DFT results

At the PBEsol level, Hg₂Zn₂S₃Te [R3m] shows a volume per atom of 24 Å3/atom.
At the LDA level, PdTe₂ [P3̄m1] (under biaxial strain of +3% in the (101̄0) plane) shows a volume per atom of 24 Å3/atom. Experimentally, unstrained PdTe2 (P-3m1) has a volume of 23.90 Å³/atom (113 K, diffraction).